HfS4Zr, ultrathin sheet, in-plane strain: -1%, biaxial by DFT (PBEsol) -> EA 5.35 eV
AsIn3P2 (No. 119) by DFT-LDA -> VRH shear modulus G 31.83 GPa, Hill Young's modulus E_H 82.45 GPa, C11 116.7 GPa, C12 31.16 GPa, C13 53.31 GPa
TaGeSi (I4mm) by DFT (PBEsol) -> DOS within ~0.2 eV of E_F 0.284 states/eV per atom, Fermi velocity averaged over the Fermi surface 7.624 10⁵ m/s
ClIn3O4 (No. 123) by MACE-MPA-0 (machine-learned potential) -> formation energy -1.36 eV atom⁻¹
ZrPt3Se8 (P2/m), at 4 GPa by PBE+D3(BJ) -> DOS within ~0.4 eV of E_F 0.291 states/eV per atom
BCoMn (No. 62) by PET-OMat-S (machine-learned potential) (remark: not the ground state) -> volume per atom 9.1 Å^3/atom
AlIn3P4 (No. 38), under uniaxial strain of +2% in the [010] direction by PET-MAD-S 1.6 (machine-learned potential) -> volume per atom 24.5 Å^3/atom
cubic potassium tantalate, +1.6% equibiaxial strain in (001) by DFT (PBE) -> volume per atom 13.2 Å^3/atom [experiment: unstrained KTaO3 (Pm-3m): volume 12.69 Å³/atom (298 K, diffraction)]
CrO6Re (No. 99) by DFT (PBEsol) -> volume per atom 12.7 Å^3/atom
CuScSe2 (I41/amd) by DFT (PBE) -> calculated density 5.557 g cm⁻³, average nearest-neighbor distance 2.688 angstrom, cell parameter a 5.376 angstrom, lattice parameter c 11.02 angstrom, mean Cu-site bond distance (CN = 4) 2.688 angstrom [experiment: CuScSe2 (trigonal, P-3): density 5.39 g/cm³ (X-ray)]
LiCuO (Cmme) by DFT (PBE) -> mean clamped-ion dielectric constant 5.196, zero-frequency electronic refractive index (directional average) 2.280
L10 iron palladium by SevenNet-0 (machine-learned potential) -> E − E(CuPt-type) -5.73 meV/atom